Simulation summary

face-centered cubic Pt | r²SCAN | intrinsic resistivity at 300 K: 10.5 μΩ cm; vs expt.: resistivity = 9.8 μΩ cm (fcc, 273 K)
LiAl (Fd-3m), on the lattice of LiZn | r²SCAN | intrinsic resistivity at 300 K: 33.5 μΩ cm; vs expt.: unstrained LiAl (Fd-3m): resistivity = 27 μΩ cm (295 K)
rock-salt LaTe (Fm-3m), -3% biaxial strain in the (111) plane | GGA-PBEsol | intrinsic resistivity at 300 K: 20.4 μΩ cm; vs expt.: unstrained LaTe (NaCl type, Fm-3m): resistivity = 50 μΩ cm
Nb<sub>4</sub>Si<sub>2</sub>CN (P-3m1, #164), on the lattice of Nb4Al2CN | GGA-PBEsol | intrinsic resistivity at 300 K: 39.3 μΩ cm
cubic ZrC | GGA-PBEsol | intrinsic resistivity at 300 K: 16.1 μΩ cm; vs expt.: resistivity = 70 μΩ cm (cubic)
ε-ZrH<sub>2</sub>, -2.4% uniaxial strain along [100] | r²SCAN | intrinsic resistivity at 300 K: 19.2 μΩ cm
LaPt5 (P6/mmm) | r²SCAN | intrinsic resistivity at 300 K: 23.4 μΩ cm
L12 Ni<sub>3</sub>Ge, at 8 GPa | GGA-PBEsol (remark: doubtful) | intrinsic resistivity at 300 K: 32.7 μΩ cm
rock-salt TiC (Fm-3m) | GGA-PBEsol | intrinsic resistivity at 300 K: 12.4 μΩ cm; vs expt.: resistivity = 60 μΩ cm (298 K)
Hf2InC (P63/mmc), on the lattice of Ti2InC | GGA-PBEsol | intrinsic resistivity at 300 K: 9.8 μΩ cm; vs expt.: unstrained Hf2InC (211 MAX phase, P63/mmc): resistivity = 55 μΩ cm (300 K)
InGaP2 (R-3m) | GGA-PBEsol | intrinsic resistivity at 300 K: 35.0 μΩ cm
TiVB2 (P4/mmm), on the lattice of TiVC2 | r²SCAN | intrinsic resistivity at 300 K: 4.9 μΩ cm
hcp Sc (P63/mmc), -4.5% uniaxial strain along [0001], other dimensions held | GGA-PBEsol | intrinsic resistivity at 300 K: 33.6 μΩ cm; vs expt.: unstrained Sc (P63/mmc): resistivity = 61 μΩ cm (295 K)
Ag2O (P-3m1), on the lattice of Ti2O | r²SCAN | intrinsic resistivity at 300 K: 18.0 μΩ cm
TiWMoNi (F-43m) | r²SCAN | intrinsic resistivity at 300 K: 50.3 μΩ cm
B2 AlCo (Pm-3m, #221) | r²SCAN | intrinsic resistivity at 300 K: 3.5 μΩ cm; vs expt.: resistivity = 16.6 μΩ cm
B11 AgZr (P4/nmm, #129), +3.6% uniaxial strain along [110], other dimensions held | GGA-PBEsol | intrinsic resistivity at 300 K: 17.1 μΩ cm
PtIn2 (Fm-3m) | r²SCAN | intrinsic resistivity at 300 K: 5.7 μΩ cm
fluorite-type Ga<sub>2</sub>Pt (Fm-3m, #225) | r²SCAN | intrinsic resistivity at 300 K: 10.7 μΩ cm; vs expt.: resistivity = 19.05 μΩ cm (single crystal, 293 K, four-probe)
Zr<sub>2</sub>Li<sub>5</sub> (R-3m, #166) | GGA-PBEsol | intrinsic resistivity at 300 K: 78.4 μΩ cm
Al<sub>3</sub>Lu (Pm-3m, #221), on the lattice of ScAl3 | GGA-PBEsol | intrinsic resistivity at 300 K: 5.6 μΩ cm
rock-salt TaC (Fm-3m), at 15 GPa | GGA-PBEsol | intrinsic resistivity at 300 K: 12.2 μΩ cm; vs expt.: TaC (NaCl type, Fm-3m) at ambient pressure: resistivity = 30 μΩ cm
rock-salt ScAs (Fm-3m) | GGA-PBEsol | intrinsic resistivity at 300 K: 14.1 μΩ cm; vs expt.: resistivity = 219 μΩ cm (powder, 300 K, four-lead)
fluorite-type Ga<sub>2</sub>Au, at 5 GPa | r²SCAN | intrinsic resistivity at 300 K: 9.0 μΩ cm; vs expt.: Ga2Au (Fm-3m) at ambient pressure: resistivity = 12.9 μΩ cm (293 K, quoted from Jan and Pearson)
B19 IrMo (Pmma, #51) | GGA-PBEsol | intrinsic resistivity at 300 K: 10.1 μΩ cm
Mo (Im-3m, #229) | r²SCAN | intrinsic resistivity at 300 K: 5.4 μΩ cm; vs expt.: resistivity = 5 μΩ cm (bulk)
HfTi<sub>2</sub>CN<sub>2</sub> (P3m1, #156) | GGA-PBEsol | intrinsic resistivity at 300 K: 20.8 μΩ cm
hcp K | r²SCAN | intrinsic resistivity at 300 K: 3.3 μΩ cm; vs expt.: K (Im-3m): resistivity = 6.3 μΩ cm (273 K)
ε-HfH2 (I4/mmm), +0.8% biaxial strain in the (001) plane | r²SCAN | intrinsic resistivity at 300 K: 12.2 μΩ cm
Li3Ga2 (R-3m) | r²SCAN | intrinsic resistivity at 300 K: 12.4 μΩ cm
W<sub>2</sub>TaTi (P4mm, #99) | r²SCAN | intrinsic resistivity at 300 K: 21.4 μΩ cm
ScP (Fm-3m, #225), on the lattice of ScAs | GGA-PBEsol | intrinsic resistivity at 300 K: 18.7 μΩ cm